Calculated properties

According to DFT-r2SCAN, the He interstitial (He_i) in Sr2Hf6N9 (P-31m) has a binding energy of one added He atom of -0.32 eV, a volume that one added He atom takes up of 0.9 Å³ and a change of the cell's net moment with one He atom added of 0.00 μB.
At the DFT-PBEsol level, VO2(R) shows a volume of 9.6 Å³ per atom. As measured, it has a volume of 9.77 Å³/atom (diffraction).
According to DFT-r2SCAN, Hf2GeSiO8 (I-4m2) has a volume of 11.2 Å³ per atom.
At the DFT-r2SCAN level, Hf2N2Te (P-3m1) shows a shear modulus of 78 GPa and a Young's modulus of 200 GPa.